In experiments on CuI (F-43m), the volume is 27.74 Å³/atom (diffraction). optB88-vdW gives copper monoiodide (space group R3m, rhombohedral) a volume of 28 Å³ per atom.